Computed values

AM05 predicts that Lu2In2GaN5 (R-3m) has a V/N of 12 Å³/atom.
LDA predicts that NaCaP (#189) has a min. optical phonon freq. at Γ (imag. as negative) of 136.0 cm^-1.
optB88-vdW gives ZrGeO₄ (#141) (biaxial ε_∥ = -0.5%, (001) plane) a V/N of 12 Å³/atom. Experiment gives unstrained ZrGeO4 (I41/a) a volume of 10.41 Å³/atom (diffraction).
LDA predicts that Zn₄SeTe₃ (#115) has a V/N of 26 Å³/atom.
AM05 predicts that V₂W (#164) has a density of electronic states g(E) within roughly 0.4 eV on either side of the Fermi level of 1.162 states/eV per atom.
PBEsol gives Mo₂PtNi (#47) a V/N of 14 Å³/atom.
PBEsol gives CsLi₂VO₄ (#121) a min. optical phonon freq. at Γ (imag. as negative) of -42.00 cm^-1, an average high-frequency dielectric constant of 3.415, a n_avg (long-wavelength limit, mean over directions) of 1.848 and an optical anisotropy Δn (n_e − n_o) of 0.034.
optB88-vdW predicts that IrRu₂ (#139) has a density of electronic states g(E) within roughly 0.2 eV on either side of the Fermi level of 0.999 states/eV per atom and an average Fermi velocity of 5.556 10⁵ m/s.
r2SCAN gives Cu₃VS₂Te₂ (#35) a calculated bandgap energy of 0.7 eV.
r2SCAN predicts that Hf₂N₂S (#164) (at 8 GPa) has an a of 3.528 Å, a length of lattice vector c of 6.292 Å, a volumetric mass density of 10.21 g cm⁻³, an average nearest-neighbor distance ⟨d_NN⟩ of 2.218 Å, a shortest S–neighbor distance in the first coordination shell of 2.752 Å and a maximum distance from S to its first-shell neighbors of 3.068 Å.
PBEsol gives Ga₃AlNAs₃ (#25) (keeping the Ga₃AlNP₃ lattice) a min. optical phonon freq. at Γ (imag. as negative) of 44.42 cm^-1.
HSE06 predicts that BiSb₃Se₄Te₂ (#160) has a calculated bandgap energy of 0.8 eV.